When SnGe3 (R3m, No. 160) is calculated with GFN1-xTB (tight binding), the volume is 26.2 Å³ per atom.
When tin dioxide (R32, No. 155) is calculated with DFT-PBE, the bulk elastic modulus is 23 GPa. In the lab, SnO2 (cassiterite, P42/mnm) shows a bulk modulus of 200 GPa (isothermal).
We ran DFT-PBE on ZnTe (F-43m) (-4.5% uniaxial strain along [110], other dimensions held) (remark: doubtful) and found that its mean electronic dielectric constant ε_∞ is 8.939. When unstrained ZnTe (sphalerite, F-43m) is measured, the electronic permittivity is 7.28.
When α-sodium hydroxide (Cmcm, No. 63) (+1.5% isotropic strain within the (001) plane) is calculated with DFT-r2SCAN, the lattice parameter a is 3.420 Å, the lattice parameter b is 11.12 Å, the unit-cell parameter c is 3.346 Å, the crystal density is 2.088 g/cm^3, the average nearest-neighbor distance is 1.403 Å and the d_max from Na to its first coordination shell is 2.878 Å. Experimentally, NaOH (alpha, orthorhombic, Cmcm) has a = 3.404 Å (300 K, Cmcm setting, synchrotron powder X-ray diffraction, on the paper's own axes). Experimentally, unstrained NaOH (Cmcm) has a density of 2.03 g/cm³.
When Ag5CuGe2 (Pm) is calculated with DFT (LDA) (remark: doubtful: the k-mesh, or the interpolation on it, may be too coarse), the electronic density of states near the Fermi level (within about 0.2 eV) is 0.261 states/eV per atom.
We ran DFT-PBEsol on CaMg2As2 (P-3m1, No. 164) (+1.6% isotropic strain within the (0001) plane) (remark: without LO-TO splitting) and found that its highest Γ-point phonon frequency is 270 cm^-1.
When PbHgS2 (R-3m, No. 166) is calculated with DFT-PBEsol, the volume is 22.9 Å³ per atom.
When silica (P6222, No. 180) (-1.5% isotropic strain within the (0001) plane) is calculated with DFT-PBEsol, the electron effective mass is 0.52 m_0. In the lab, SiO2 (amorphous) shows an electron mass of 0.5 m_e (film, tunnelling effective mass, thermally grown thin oxide, Fowler-Nordheim tunnelling).
We ran SevenNet-0 (machine-learned potential) on magnesium plumbide (Fm-3m, No. 225) and found that its formation energy per atom is -0.05 eV atom⁻¹. When it is measured, the formation enthalpy is -52.7 kJ/mol, or -0.182 eV/atom (fluorite, 298 K).
We ran PBE+D3(BJ) on MoReS4 (P-3m1, No. 164) (at p = 1 GPa) and found that its lattice parameter a is 3.126 Å, its unit-cell parameter c is 23.64 Å, its crystal density is 6.812 g/cm^3, its average nearest-neighbor distance is 2.393 Å, its minimum distance from Re to its nearest neighbors is 2.381 Å and its d_max from Re to its first coordination shell is 2.412 Å.
We ran PW91 on ScMn2Sb2 (P-3m1, No. 164) (under biaxial strain of +2.4% in the (0001) plane, other dimensions fixed) and found that its electronic density of states near the Fermi level (within about 0.2 eV) is 0.819 states/eV per atom and its largest atomic spin magnetic moment is 3.380 Bohr magnetons.
We ran DFT-PBE on a sheet of SnSSe and found that its lowest zone-center optical phonon frequency (negative if imaginary) is 126.6 cm^-1.
When CdGa2Bi2 (Cmmm) is calculated with r2SCAN+D3(BJ), the volume is 26.1 Å³ per atom.
We ran DFT-PBE on AsInS2Te (Imm2, No. 44) (with the lattice vectors of SbInS2Te) and found that its average nearest-neighbor distance is 2.513 Å and its average of the 4 shortest interatomic distances from the As site is 2.618 Å.
When Fe6PtPd5 (P4/mmm, No. 123) (-2.4% axial strain in the [100] direction) is calculated with DFT-PBE, the electronic density of states near the Fermi level (within about 0.4 eV) is 0.748 states/eV per atom, the near-E_F spin polarization is -55.13 %, the largest atomic spin magnetic moment is 2.925 Bohr magnetons and the uniaxial normal stress (compression negative) is -7.366 GPa.
We ran DFT-PBEsol on 3C-SiC (F-43m) (+1.5% biaxial strain in the (111) plane) and found that its hole effective mass (harmonic mean over directions) is 0.511 m_0. Experimentally, unstrained SiC (3C, F-43m) has a hole mass of 0.45 m_e.